Simulation summary

We ran HSE06 hybrid DFT on Sr2SnO4 [P42/ncm] and found that its optical permittivity ε_opt is 3.49, its lowest optical phonon frequency ω_opt(Γ) is 54 1/cm and its wavenumber of the highest vibrational mode at the Brillouin zone center with TO–LO splitting is 761 1/cm.
When TeSe2 [P-3m1] is calculated with r2SCAN+rVV10, the density ρ is 5.76 g cm⁻³, the signed distance to the hull of all other phases (positive above) is 12 meV/atom and the atomisation energy per atom is 2.64 eV/atom.
We ran r2SCAN+rVV10 on Sc₃SnB [Pm3̄m, #221] and found that its magnetic moment per atom is 0.00 μB/atom.
When Ag2HgSiSe4 [I-42m] is calculated with r2SCAN+rVV10, the ΔHf is -0.29 eV/atom.
We ran r2SCAN meta-GGA on MgZn₂BeO₄ [I4̄2m, #121] and found that its lattice thermal conductivity along the most conductive direction at 300 K (BTE, r2SCAN) is 30.18 W/(m K).
We ran r2SCAN meta-GGA on Ti₄GeC₃ MAX phase and found that its energy width of the hyperbolic regime is 0.00 eV, its chroma C* is 5, its lightness index L* is 77, its a* value is 2, its b* is 5 and its smallest eigenvalue of the plasma frequency tensor is 3.62 eV.
We ran r2SCAN+rVV10 on the (101̄0) surface plane of CsHgBr₃ [P3₁21, #152] and found that its surface energy is 0.16 J/m2.
When hexagonal Sc₃In is calculated with r2SCAN+rVV10, the largest atomic magnetic moment is 0.46 Bohr magnetons, the volume magnetization μ0M is 0.24 T, the spin polarization ratio at the Fermi energy (absolute value) is 79 % and the E(lowest non-FM order) − E(FM) is 12 meV per magnetic atom. In experiments on Sc3In (P63/mmc), the ordered moment is 0.066 μB (for Sc, magnetisation) and the saturation moment per atom is 0.03 μB.
When K₄Fe(P₃O₉)₂·4H₂O [P1̄, #2] is calculated with r2SCAN+U, the ΔHf is -2.05 eV/atom.
When CaAg₂SnS₄ [I4̄2m, #121] is calculated with G0W0@r2SCAN, with spin-orbit coupling where it matters, at 300 K, the valence-band density of states mass from G₀W₀ is 1.95 mₑ.
When Zr₂Cd₃ [I4/mmm, #139] is calculated with r2SCAN meta-GGA, the V/N is 21.4 Å³ per atom.
When the (170) surface plane of Zr₂CuGe₄ [Cmcm, #63] is calculated with r2SCAN meta-GGA, the surface energy is 1.44 J/m2.
We ran r2SCAN+rVV10 on the (100) surface of Mg3TeSe2 [Cmc21] and found that its surface energy is 0.53 J/m2.
When GaAlN₂ [P3m1, #156] is calculated with r2SCAN+rVV10, the shear modulus is 122 GPa and the Young's modulus of elasticity is 306 GPa.
When Hg2CdS3 [Cc] (temperature: 300, mass of: Hg, mass: 112.4) is calculated with Boltzmann equation in r2SCAN+rVV10, with Hg's mass set to 112.4, the average phonon linewidth-to-frequency ratio at 300 K from the r2SCAN Boltzmann transport equation with the mass of one element modified is 9.34 %.
We ran r2SCAN meta-GGA on KBa2Bi3O9 [P-3m1] and found that its V/N is 16.0 Å³ per atom.
When half-Heusler YNiBi is calculated with r2SCAN+rVV10, the density ρ is 8.95 g cm⁻³, the signed distance to the hull of all other phases (positive above) is -6 meV/atom and the atomisation energy per atom is 4.70 eV/atom.
When Cu₃BS₄ [I4̄2m, #121] is calculated with Boltzmann equation in r2SCAN+rVV10 (remark: without scattering by electrons; metallic, and in good metals electrons carry most of the heat; the lattice part leaves out scattering by electrons, so may be too high), the charge-carrier thermal conductivity LσT at 300 K calculated with r²SCAN is 23.00 W/(m K), the ratio of maximum to minimum directional lattice thermal conductivity at 300 K from the Boltzmann transport equation with the r2SCAN functional is 1.01, the r2SCAN BTE phonon thermal conductivity κph in the direction of poorest heat conduction at 300 K is 11.31 W/(m K) and the direction-averaged lattice thermal conductivity κL at 300 K from dispersion-corrected r2SCAN is 11.4 W/(m K).
When lithium metaarsenate [C2/c, #15] is calculated with r2SCAN meta-GGA, the density ρ is 3.72 g cm⁻³, the signed distance to the hull of all other phases (positive above) is 27 meV/atom and the atomisation energy per atom is 4.28 eV/atom. When it is measured, the density is 3.66 g/cm³ (single crystal, pycnometry).
We ran r2SCAN meta-GGA on Ta3Te2 [I4/mmm] and found that its superconducting gap variation over the Fermi surface (r2SCAN) is 73 %, its intrinsic coherence length ξ0 from r²SCAN is 403 nm, its clean-limit London penetration depth (r2SCAN) is 59 nm, its electron–phonon coupling constant times mean square phonon energy in r2SCAN is 98 meV² and its logarithmic average phonon frequency ω_log in r2SCAN is 11.6 meV.
When stannite-type copper zinc germanium sulfide is calculated with r2SCAN+rVV10, the magnetic moment per atom is 0.00 μB/atom.
We ran Meep, on r2SCAN on CoBe₂ [Cmcm, #63] and found that its dense-line contrast of the mask is 96.0 % and its mask's best-focus shift between two pitches is 7.5 nm.
When the (010) surface plane of ThWB₄ [Cmmm, #65] is calculated with r2SCAN meta-GGA, the surface energy is 2.33 J/m2.
When Sn2SeBr2 [R-3m] is calculated with r2SCAN+rVV10, the ΔHf is -0.64 eV/atom.